Simulation summary

When S2 Se2 Ti1 W1 (P-6m2, No. 187) is calculated with DFT (LDA) (remark: doubtful: it includes the strain energy of another functional's geometry), the enthalpy of formation is -0.98 eV per atom.
We ran DFT-PBE on BaSr2TiWO8 (R3m) (remark: doubtful: it includes the strain energy of another functional's geometry) and found that its enthalpy of formation is -2.83 eV per atom.
When C1 N3 Nb3 V1 (Pmm2, No. 25) is calculated with PET-OMAD-S (machine-learned potential), the enthalpy of formation is -1.03 eV per atom.
When Cu2 O3 Zn1 (P4/nmm, No. 129) is calculated with rev-vdW-DF2, the enthalpy of formation is -0.75 eV per atom.
When Co6 Mo1 Ti1 (P-6m2, No. 187) is calculated with DFT-PBEsol, the enthalpy of formation is -0.18 eV per atom.
When α-Ti3AlC2 is calculated with PET-OMat-S (machine-learned potential), the enthalpy of formation is -0.81 eV per atom.
When GaSb4As5 (Cm) is calculated with PET-OMAD-S (machine-learned potential), the enthalpy of formation is 0.04 eV per atom.
We ran DFT-r2SCAN on fluorite-type ScH2 and found that its enthalpy of formation is -0.76 eV per atom. As measured, ScH2 (Fm-3m) has a formation enthalpy of -200 kJ/mol.
We ran MACE-MPA-0 (machine-learned potential) on NaTl-type LiIn and found that its enthalpy of formation is -0.27 eV per atom.
When Ga1 N2 Y1 (P3m1, No. 156) is calculated with PET-OMAD-S (machine-learned potential), the enthalpy of formation is -0.95 eV per atom.
We ran DFT-PBEsol on ordered Ba0.5Ca0.5TiO3 (P4/mmm, No. 123) and found that its enthalpy of formation is -3.21 eV per atom.
When Hg1 Pb3 Te4 (R3m, No. 160) is calculated with DFT-PBEsol, the enthalpy of formation is -0.11 eV per atom.
We ran DFT-PBE on Au1 Cl3 In2 (P-3m1, No. 164) (remark: doubtful: it includes the strain energy of another functional's geometry) and found that its enthalpy of formation is -0.46 eV per atom.
When β-Si3N4 is calculated with AM05, the enthalpy of formation is -1.15 eV per atom. Experiment gives it a formation enthalpy of -828 kJ/mol, or -1.226 eV/atom (powder, 298.15 K, fluorine combustion calorimetry).
We ran SevenNet-l3i5 (machine-learned potential) on RhCo (Fd-3m) and found that its enthalpy of formation is 0.11 eV per atom.
We ran MACE-MPA-0 (machine-learned potential) on Mo1 N2 V1 (P-3m1, No. 164) and found that its enthalpy of formation is -0.65 eV per atom.
We ran PBE+rVV10L on ordered TiTa0.5Nb0.5Co4 (P3m1, No. 156) (remark: doubtful: it includes the strain energy of another functional's geometry) and found that its enthalpy of formation is -0.25 eV per atom.
When B1 Ga1 P2 (R3m, No. 160) is calculated with DFT-PBEsol, the enthalpy of formation is -0.16 eV per atom.
When alpha-quartz SiO2 (P3221) is calculated with DFT-PBE, the enthalpy of formation is -2.76 eV per atom. Measurements on SiO2 (P3221) find a formation enthalpy of -910.9 kJ/mol (low quartz (α-quartz), 298 K).
When Ge3 O8 Ti1 (Immm, No. 71) is calculated with DFT-PBEsol (remark: doubtful: it includes the strain energy of another functional's geometry), the enthalpy of formation is -2.06 eV per atom.
We ran DFT-r2SCAN on Sc3InGaN5 (Cm) (remark: doubtful: it includes the strain energy of another functional's geometry) and found that its enthalpy of formation is -1.31 eV per atom.
When Cu1 Fe1 Ni4 S8 (F-43m, No. 216) is calculated with revPBE (remark: doubtful: it includes the strain energy of another functional's geometry), the enthalpy of formation is -0.21 eV per atom.
We ran PET-MAD-S 1.6 (machine-learned potential) on As1 I2 Rb1 Sr2 (P-6m2, No. 187) and found that its enthalpy of formation is -1.69 eV per atom.
We ran DFT-PBE on As2 Ga3 P1 (Imm2, No. 44) and found that its enthalpy of formation is -0.36 eV per atom.
We ran PET-OMat-S+D3(BJ) (machine-learned potential) on B7 In1 N8 (Cmm2, No. 35) and found that its enthalpy of formation is -0.81 eV per atom.
When Ca1 Cd1 F4 (R-3m, No. 166) is calculated with DFT-PBEsol (remark: doubtful: it includes the strain energy of another functional's geometry), the enthalpy of formation is -3.06 eV per atom.
We ran DFT-r2SCAN on Al4 Co2 Pt1 (Cm, No. 8) and found that its enthalpy of formation is -0.54 eV per atom.
When Cu1 Nb2 Pt1 (P4/mmm, No. 123) is calculated with DFT (LDA) (remark: doubtful: it includes the strain energy of another functional's geometry), the enthalpy of formation is -0.10 eV per atom.
When Co1 Fe4 Ni5 (P4/mmm, No. 123) is calculated with PET-OMat-S (machine-learned potential), the enthalpy of formation is -0.05 eV per atom.
We ran DFT-PBEsol on Cu1 Ga3 La1 (I-4m2, No. 119) (remark: doubtful: it includes the strain energy of another functional's geometry) and found that its enthalpy of formation is -0.54 eV per atom.
When Al2 Ga3 In1 N6 (Cm, No. 8) is calculated with PET-OMat-S (machine-learned potential), the enthalpy of formation is -0.70 eV per atom.
When La2 Ni1 S6 Ti1 (Fm-3m, No. 225) is calculated with DFT-PBE, the enthalpy of formation is -1.33 eV per atom.